r2SCAN meta-GGA run on TiPtCu4 [F-43m] finished: DOS near EF (about ±0.4 eV) = 0.468 states/eV per atom
DFT (PBEsol) run on CuSn2S4 [Fd-3m], neutral S vacancy, 28-site supercell, all Δμ = 0 relative to the elemental phases finished: formation enthalpy = 1.07 eV
r2SCAN meta-GGA run on Cs2MnCl6 [Fm-3m], (110) surface, 7.2 Å film finished: specific surface energy = 0.13 J/m^2
r2SCAN meta-GGA run on SrMg2Ir4Si4 [I-42m] finished: DOS near EF (about ±0.4 eV) = 0.365 states/eV per atom
r2SCAN meta-GGA run on FeCo4Pd4Pt [Pmm2] (remark: doubtful: it includes the strain energy of another functional's geometry) finished: ΔH_mix relative to FeCo4Pt5 (Pmmm) and FeCo4Pd5 (Pmmm) = -0.541 meV/atom
WC run on Pb5SnS5Se [P3m1], Ag-on-Sn substitution, 1 out of 4 finished: calculated ε(lowest unoccupied) − ε(highest occupied) = 0.000 eV
r2SCAN meta-GGA run on Ag2Se2S [C2/m] finished: avg. NN distance (Se) = 2.303 Å
r2SCAN meta-GGA run on Sr3Rh7Cu2 [C2/m] finished: lattice constant a = 9.311 Å, b = 5.376 Å, c = 9.060 Å
DFT (PBEsol) run on TaNb4Ru5 [P4/m], (101) surface plane, 11.2 Å thin film finished: DOS near EF (about ±0.2 eV) = 0.863 states/eV per atom
r2SCAN meta-GGA run on HfMnIrRh [F-43m] finished: magnetization M = 1.24 μB/atom
r2SCAN meta-GGA run on diyttrium carbide (Y2C) [Fd-3m], (001) surface plane, 10.2 Å thin film finished: workfunction = 2.82 eV; vs experiment: Y2C (R-3m): work function 2.9 eV (polycrystal, photoelectron spectroscopy)
DFT-LDA run on HfSnS2Te2 [P-3m1], I-on-S substitution, 1 out of 8 finished: DOS near EF (about ±0.4 eV) = 0.319 states/eV per atom
DFT (PBEsol) run on TiVGe [I4/mmm], (001) surface plane, 20.8 Å thin film finished: calculated VBM–CBM gap = 0.00 eV
DFT (PBEsol) run on Cd4HgS3Se2 [Imm2], (100) surface plane, 8.4 Å thin film finished: CBM depth below vacuum = 4.49 eV
r2SCAN+D3(BJ)-ATM run on VAlO3 [P21/m], (001) surface plane, 14.0 Å thin film (remark: not the ground state) finished: maximum local spin moment = 1.687 μB
r2SCAN meta-GGA run on Zr3Ru4Ga [R-3m], neutral Ru-on-Zr antisite (8-fold site), calculated in a cell of 32 atoms finished: mean outward relaxation of the nearest neighbours around the defect = -0.038 Å, largest host-atom relaxation distance = 0.045 Å
vdW-DF3-opt1 run on SrCaO4 [C2/m] finished: electron effective mass m* = 0.70 mₑ
r2SCAN meta-GGA run on ScPd2Sn, slab cut parallel to the (10-10) plane, thickness t ≈ 12 Å (ordered-cell indices), Pt substitution at the outermost Pd sites finished: calculated VBM–CBM gap = 0.00 eV
SOGGA run on RbMgAgTe2 [I-4m2], (100) surface plane, 11.2 Å thin film finished: CBM depth below vacuum = 2.93 eV
r2SCAN meta-GGA run on Ga3Al5N7As [Cm], neutral N vacancy (site 1 of 7), calculated in a cell of 32 atoms finished: DOS near EF (about ±0.4 eV) = 0.095 states/eV per atom
r2SCAN meta-GGA run on Ta2WMo2 [Fmm2], neutral Ta vacancy (next to 4 Mo and 4 Ta), 35-site supercell, all Δμ = 0 relative to the elemental phases finished: formation enthalpy = 3.94 eV
DFT (PBEsol) run on TmNiSb [F-43m], (110) surface, 4.4 Å film finished: specific surface energy = 1.12 J/m^2
DFT (PBEsol) run on Lu3TeSe2H3 [R32] finished: hole conductivity effective mass (directional harmonic mean) = 0.151 mₑ, polycrystalline shear modulus in the Voigt-Reuss-Hill approximation = 68.61 GPa, E_VRH = 163.6 GPa, Γ-point frequency of the computational cell's topmost phonon branch = 1126 cm⁻¹, ΔH_mix relative to LuTeH (P-6m2) and LuSeH (P-6m2) = 25.43 meV/atom, ν (Hill average) = 0.192
DFT (PBEsol) run on MnFe5Ni4 [P4mm], (110) surface plane, 5.2 Å thin film finished: calculated VBM–CBM gap = 0.00 eV